First-principles data

Crystal & Symmetry & System & Theory & V/N [Å^3/atom] & measured \\
\hline
Ta$_3$CoB$_4$ & Cmcm, #63 & - & r2SCAN meta-GGA & 10 & - \\
MgNb$_2$V$_2$O$_8$ & P2$_1$2$_1$2, #18 & - & r2SCAN+U & 11 & - \\
KTa$_{20}$Te$_{10}$ & I4/m, #87 & - & r2SCAN meta-GGA & 25 & - \\
MgB12H9 & C2/m & - & r2SCAN meta-GGA & 9 & - \\
Cr$_5$C$_2$Se & P1, #1 & - & r2SCAN meta-GGA & 12 & - \\
Bi$_2$CuInO$_6$ & Pbca, #61 & - & r2SCAN+rVV10 & 14 & - \\
Cu2HgRuSe4 & P21/c & - & r2SCAN+rVV10 & 20 & - \\
CaAs$_2$Se$_4$ & P2$_1$/c, #14 & - & r2SCAN meta-GGA & 28 & - \\
LaMgNiN3 & P-1 & - & r2SCAN meta-GGA & 15 & - \\
BaSrTiF$_6$ & P2$_1$, #4 & - & r2SCAN+U & 16 & - \\
NiW$_2$O$_7$ & P2/c, #13 & - & r2SCAN+U+rVV10 & 11 & - \\
Ca$_2$Ga$_2$Te$_5$ & Pbca, #61 & NSP calculation & r2SCAN meta-GGA & 32 & - \\
ScIn$_3$Se$_6$ & I4$_1$/amd, #141 & - & r2SCAN+rVV10 & 27 & - \\
MgScSbO$_5$ & P-1, #2 & - & r2SCAN+rVV10 & 12 & - \\
Co$_2$Hf$_2$NbN$_5$ & R-3m, #166 & - & r2SCAN meta-GGA & 11 & - \\
Ba$_2$LaTaO$_6$ & P2$_1$/c, #14 & - & r2SCAN meta-GGA & 16 & - \\
NiPtGeO$_5$ & Cc, #9 & - & r2SCAN+U & 10 & - \\
LiMgHfNbO$_6$ & R3, #146 & - & r2SCAN meta-GGA & 11 & - \\
Li$_2$CuScN$_2$ & R-3m, #166 & - & DFT (PBEsol) & 10 & - \\
Ag2ZnRuO4 & C2/m & - & r2SCAN meta-GGA & 12 & - \\
CaCu5-type GdFe$_5$ & P6/mmm, #191 & - & r2SCAN meta-GGA & 15 & volume = 14.36 Å³/atom (diffraction) \\
Cu4In2GaAlS8 & P-4 & - & r2SCAN meta-GGA & 20 & - \\
Nb$_2$SeO$_6$ & C2, #5 & - & r2SCAN+rVV10 & 14 & - \\
PtGaO2 & R-3m & - & r2SCAN meta-GGA & 11 & - \\